| compound | space group | system | expt. | method | remark | result |
|---|---|---|---|---|---|---|
| InBNSb | Cm | - | - | PBE+D3(BJ) | - | cell parameter a 4.433 Å; lattice parameter b 5.804 Å; unit-cell parameter c 5.996 Å; crystal density 5.972 g cm⁻³; ⟨dNN⟩ 1.791 Å; ∠(a, c) of the conventional cell 109.6 deg |
| SnTe | - | 2D sheet, -1.5% in-plane uniaxial strain perpendicular to the shortest lattice vector | - | HSE06@PBE | doubtful: the k-points may have missed a band edge, or a crossing of bands | calculated Eg 0.67 eV |
| Zn3STe2 | P3m1 | - | - | HSE06@PBE | - | calculated minimum direct band gap 1.234 eV |
| AlScN2 | P4/mmm | (110) plane strained biaxially by +1.6% | - | r²SCAN | without LO-TO splitting | highest optical phonon frequency at Γ 622 cm-1 |
| CuCrO2 | C2/m | - | CuCrO2 (delafossite 3R, R-3m): formation enthalpy = -670.8 kJ/mol (powder, 298 K, third-law analysis of literature emf data with measured heat capacity) | GGA-PBEsol | doubtful: it includes the strain energy of another functional's geometry | formation energy -1.50 eV/atom |
| ZrSe2 | - | 2D sheet, uniaxial strain εxx = +1.2%, x ∥ shortest lattice vector | - | PBE0@PBE | - | E_vac − E_CBM 4.38 eV |
| Cd2SSe | P3m1 | (0001) plane strained biaxially by -1% | - | optB88-vdW | doubtful: the differences between the cells may be largely numerical noise or rounding | me* 0.07 m_0 |
| hexagonal MoP | - | uniaxial strain ∥ [0001]: -0.8% | unstrained MoP (P-6m2): density = 7.34 g/cm³; unstrained MoP (hP2, P-6m2): a = 3.23 Å | GGA-PBEsol | - | cell parameter a 3.217 Å; unit-cell parameter c 3.147 Å; crystal density 7.470 g cm⁻³; ⟨dNN⟩ 2.434 Å; shortest P–neighbor distance in the first coordination shell 2.434 Å; maximum first-shell bond length around phosphorus 2.434 Å |